We ran PET-OMat-S (machine-learned potential) on TaNb2WP4 (Pmm2) and found that its Hill shear modulus is 109.3 GPa, its modulus of elasticity (Hill average) is 277.0 GPa, its Voigt-Reuss-Hill Poisson ratio ν_VRH is 0.267, its longitudinal wave velocity of the polycrystalline aggregate is 6.204 km s⁻¹, its polycrystalline shear wave velocity is 3.500 km s⁻¹ and its Debye temperature ΘD from the average sound velocity is 463.1 K.

We ran LDA on Lu2 O6 Ti1 Zn1 (R-3, rhombohedral) and found that its calculated band gap Eg is 3.0 eV.

When AgCuAl2O4 (P-6m2) (-2.4% biaxial strain in the (0001) plane) is calculated with PBEsol, the strain energy per atom is 15.00 meV atom⁻¹ and the mean in-plane stress (negative in compression) is -9.700 GPa.

We ran r2SCAN on Pt1 Ti4 Zn1 (P4/mmm, tetragonal) and found that its ρ is 7.830 g/cm3, its average nearest-neighbour interatomic distance is 2.733 Å, its a-axis length is 3.100 Å, its lattice parameter c is 9.970 Å and its ⟨dNN⟩ (Pt site, 8-fold coordination) is 2.727 Å.

When Ag1 Au4 Ca2 Sb3 (P-4m2, tetragonal) is calculated with HSE06, the enthalpy of formation is -0.5 eV atom⁻¹.

As measured, unstrained InN (P63mc) has a volume of 15.39 Å³/atom (diffraction). We ran optB88-vdW on rock-salt InN (-3% [110] uniaxial strain) and found that its V/N is 13 Å^3/atom.

When N1 V1 W1 (P2/m, monoclinic) is calculated with HSE06 (remark: doubtful: it includes the strain energy of another functional's geometry), the enthalpy of formation is -0.5 eV atom⁻¹.

We ran PBEsol on ordered Mg0.4Cd0.6Te (R3m, rhombohedral) (remark: doubtful) and found that its average high-frequency dielectric constant is 7.380 and its orientationally averaged refractive index in the long-wavelength limit is 2.716.